Computed values

- YNbO4 (P2/c), at 7.5 GPa: DFT-r2SCAN average volume per atom 11.7 Å^3/atom; vs experiment: YNbO4 (C2/c) at ambient pressure: volume = 12.22 Å³/atom (diffraction)
- Cd₆S₃SeTe₂ (P3m1): DFT (LDA) theoretical band gap Eg 0.00 eV
- niobium aluminum carbide Nb₂AlC (R3̄m): r2SCAN+D3(BJ) theoretical band gap Eg 0.00 eV; vs experiment: Nb2AlC (MAX phase): band gap = 0 eV (metallic, no gap)
- RbCa2TaO5 (Immm): DFT-HSE06 wavenumber of the lowest-lying optical phonon at the Brillouin zone centre (negative if imaginary) 93.99 1/cm
- CdZn2S2Te (Imm2): PET-MAD-S 1.6 (machine-learned potential) formation energy -0.78 eV/atom
- GaBAsSb (P3m1): MS-PBEl (remark: doubtful: the cell isn't fully relaxed) formation energy 0.21 eV/atom
- HfTi3CN3 (Pm-3m): DFT-HSE06 Poisson's ratio (Voigt–Reuss–Hill average) 0.225, longitudinal wave speed cL in a polycrystal 8.505 km/s, polycrystalline shear wave velocity 5.068 km/s, Debye temperature derived from elastic moduli 772.4 K
- ordered Mg₀.₅Cd₀.₂₅Zn₀.₂₅O (R3̄m), at 10 GPa: DFT-HSE06 theoretical smallest valence-to-conduction band gap at the same k-point 3.709 eV
- platinum silver boride Pt₂AgB (R3m): PET-OMat-S (machine-learned potential) average volume per atom 14.7 Å^3/atom
- Li₂CdSiSeTe₃ (Cm): DFT-r2SCAN formation energy -0.71 eV/atom
- NbPd2 (Immm), -2% biaxial strain in the (100) plane: optB88-vdW electronic DOS in a window of about ±0.2 eV centered on the Fermi energy 0.607 states/eV per atom, average Fermi velocity 5.162 10⁵ m/s
- InNbO4 (F-43m), on the lattice of YNbO4: WC (remark: without LO-TO splitting) highest phonon wavenumber at q = 0 (without LO–TO splitting) 895 1/cm; vs experiment: unstrained InNbO4 (P2/c): highest zone-centre phonon = 817 cm⁻¹ (powder, Raman spectroscopy)